Simulation summary

Task: estimate the PBE result for a (110)-oriented film of FeN (approx. thickness 9 Å, Ni instead of the outermost Fe).
Answer: calculated VBM–CBM gap 0.00 eV

Experiment gives bulk LiGaO2 (Pna21) a band gap of 5.6 eV (powder, optical band gap).
Q: What does HSE06@PBE give for the (11-20) surface of alpha-LiGaO2 (R-3m) (4.3 Å film)?
A: The calculated VBM–CBM gap is 3.73 eV.

Task: estimate the LDA result for orthorhombic LaMnSi2 (Cmcm, #63).
Answer: calculated VBM–CBM gap 0.00 eV

Q: What does PBE give for trigonal CaI6LaNa (P312, #149)?
A: The calculated VBM–CBM gap is 2.84 eV.

Q: What does r²SCAN give for Al5Sb3PAs (P1)?
A: The calculated VBM–CBM gap is 1.51 eV.

In experiments on Na3Sb (hexagonal, Na3As type, P63/mmc), the band gap is 1.1 eV (n-type).
Task: estimate the HSE06 result for hexagonal Na3Sb(0001) surface (14.2 Å thick).
Answer: calculated VBM–CBM gap 1.13 eV

Task: estimate the r²SCAN result for the (110) surface of rock-salt HfC (Fm-3m) (9.9 Å film).
Answer: calculated VBM–CBM gap 0.00 eV

Q: What does vdW-DF-C09 give for monoclinic AuNi(001) surface (C2/m, #12) (4.3 Å thick)?
A: The calculated VBM–CBM gap is 0.00 eV.

Q: What does r²SCAN+rVV10 give for the (110) surface of B2 ScAg (Pm-3m) (7.3 Å film)?
A: The calculated VBM–CBM gap is 0.00 eV.

Task: estimate the HSE06 result for the (100) surface of Sn3Se2Te (Immm) (8.7 Å film).
Answer: calculated VBM–CBM gap 0.95 eV

Q: What does HSE06@PBE give for trigonal Al2AsInP2 (P3m1, #156)?
A: The calculated VBM–CBM gap is 1.40 eV.

Experimentally, bulk O2Si (phase not stated) has a band gap of 9.0 eV (300 K).
Task: estimate the HSE06 result for α-cristobalite O2Si(001) surface (7.1 Å thick).
Answer: calculated VBM–CBM gap 5.17 eV

Q: What does GLLB-SC give for trigonal CdMgSe2 (P3m1, #156)?
A: The calculated VBM–CBM gap is 2.58 eV.

Q: What does HSEsol give for a two-dimensional crystal of rhombohedral Br6PbSn (R3, #146) (2 monolayers)?
A: The calculated VBM–CBM gap is 2.52 eV.

Task: estimate the revPBE result for tetragonal Cu4Zn (I4/m, #87).
Answer: calculated VBM–CBM gap 0.00 eV

As measured, Al2CdSe4 (I-4) has a band gap of 3.07 eV (single crystal, 85 K, transmittance and reflectance).
Q: What does HSE06@PBE give for monoclinic Al2CdSe4 (C2, #5)?
A: The calculated VBM–CBM gap is 2.98 eV.